DFT results

With r²SCAN, we obtain for Ca2LaNbO6 in R-3, no. 148 an average volume per atom of 14.5 Å³/atom.
With PET-OMat-S (machine-learned potential), we obtain for BeCdZn2Se4 in Pmm2, no. 25 an average volume per atom of 23.3 Å³/atom.
Calculations on Ge2Si in Imm2 (-4.5% uniaxial strain along [001]) with r²SCAN yield an average volume per atom of 21.3 Å³/atom.
With GGA-PBEsol, we obtain for ZrPtGe in F-43m, no. 216 (-1.5% biaxial strain parallel to (001)) an average volume per atom of 18.9 Å³/atom. Experiment gives unstrained ZrPtGe (Pnma) a volume of 16.91 Å³/atom (295 K, diffraction).
Calculations on Y2PtTe in R-3m, no. 166 with SevenNet-0 (machine-learned potential) yield an average volume per atom of 28.3 Å³/atom.
With AM05, we obtain for BaCu2HfS4 in I222, no. 23 an average volume per atom of 23.0 Å³/atom.
Calculations on Ti2MoCu in P4/mmm, no. 123 with GGA-PBEsol yield an average volume per atom of 14.7 Å³/atom.
Calculations on CsK3AuCl3 in Pm-3m, no. 221 (+3% biaxial strain parallel to (111)) with GGA-PBEsol yield an average volume per atom of 36.1 Å³/atom.